Calculated properties

PBEsol predicts that rhombohedral Ti2Pd2GeSi [R3m] ((0001) plane strained biaxially by +1.2%) has a lowest Γ-point phonon frequency excluding acoustic modes (imaginary reported as negative) of 62.30 cm⁻¹.

HSE06 gives orthorhombic La-Ni-Cu compound La2NiCu3 [Pmm2] a calculated band gap of 0.0 eV.

PBEsol predicts that orthorhombic lutetium carbide Lu3C [Immm] (keeping the Y3C lattice) has a lowest Γ-point phonon frequency excluding acoustic modes (imaginary reported as negative) of 84.73 cm⁻¹.

r2SCAN gives tetragonal barium copper oxide BaCu2O2 [I41/amd] (under +3% shear between [100] and [001]) a calculated band gap of 1.6 eV.

r2SCAN predicts that trigonal HgCd3STe3 [P3m1] has a calculated density of 6.043 g cm⁻³, a ⟨dNN⟩ of 2.728 Å, an a-axis length of 4.523 Å, a unit-cell edge length c of 14.78 Å and an average nearest-neighbor distance at the 4-coordinate Cd site of 2.760 Å.

LDA gives zinc-blende BeS [F-43m] (-1% strain applied along the [110] axis) an energy difference ΔE with respect to the unstrained lattice of 0.858 meV per atom and a σ_uniaxial (tensile > 0) of -1.802 GPa.

When ZnSiAs2 (I-42d) at ambient pressure is measured, the band gap is 1.7 eV. evGW0@PBEsol gives chalcopyrite ZnSiAs2 (pressure: 1.5 GPa) a calculated band gap of 1.4 eV.

PBEsol predicts that rhombohedral MgZnC2N4 [R-3m] (SL with (m, n) = (1, 1)) has a bulk modulus K of 113 GPa.